Calculated properties

| crystal | symmetry | system | theory | remark | result | measured |
|---|---|---|---|---|---|---|
| TaBa2N3 | #15 | (001)-oriented surface, t_film = 6.6 Å | DFT-r2SCAN | - | surface formation energy 0.75 J m⁻² | - |
| BiCuSrSe3 | #11 | (010)-oriented surface, t_film = 8.2 Å | DFT-HSE06 | - | ionization potential (IP) 5.07 eV | - |
| GaTaOCl4 | #5 | sheet, 2 monolayers | DFT-PBEsol | - | electron effective mass m* 0.66 m_e | - |
| MnCaF6 | #12 | (010)-oriented surface, t_film = 5.7 Å | DFT (LDA) | - | EA 5.95 eV | - |
| PdMgSrGe2 | #119 | (100)-oriented surface, t_film = 6.4 Å | DFT-HSE06 | - | computed E_gap 0.00 eV | - |
| Cr6NbGe6 | #191 | - | DFT-PBEsol | - | mean atomic volume 13.4 Å³/atom | - |
| Hf3N2O3 | Cmc21 | neutral N interstitial, 32-atom cell | vdW-DF-cx | - | computed energy gap between occupied and unoccupied states 0.565 eV | - |
| AgScGe | #187 | (11-20)-oriented surface, t_film = 4.3 Å | vdW-DF-cx | - | work function Φ 3.92 eV | - |
| NiMoSrP2 | #119 | (100)-oriented surface, t_film = 7.8 Å | HISS | - | computed E_gap 0.00 eV | - |
| Pb3Mg2S5 | #12 | - | DFT-r2SCAN | - | cell length a 6.891 Å; length of lattice vector b 3.979 Å; c-axis length 16.89 Å | - |
| CuAuO2 | P63/mmc | (10-10) surface, 10.3 Å film | DFT-r2SCAN | - | net magnetic moment μ 0.02 μB per atom | - |
| A15 trichromium silicide | - | Co at the Cr position, on 1 of 24 sublattice sites | revTPSS | - | N(E) within ~0.4 eV of E_F 0.766 states/eV per atom | - |
| In5GaP4Sb2 | Cm | - | DFT-r2SCAN | - | mean atomic volume 27.6 Å³/atom | - |
| π-Al9FeMg3Si5 | - | Cu at the Al position (3-fold site), on 1 of 18 sublattice sites | PET-OMat-S (machine-learned potential) | - | substitution energy 0.33 eV | - |
| lutetium pyrosilicate (Lu2Si2O7) | #14 | neutral Si monovacancy, 44 atoms per supercell | DFT-HSE06 | - | computed largest gap near E_F 3.079 eV; computed energy gap between occupied and unoccupied states 2.673 eV; total spin moment per cell 4 μ_B; highest spin magnetic moment among all atomic sites 0.920 μ_B | undoped Lu2Si2O7 (C2/m): optical gap 7.15 eV (10 K, exciton peak in synchrotron VUV luminescence excitation) |
| NiFe2As | #139 | - | PET-OMat-S (machine-learned potential) | without LO-TO splitting | maximum zone-center phonon frequency (no LO-TO splitting) 253 cm^-1 | - |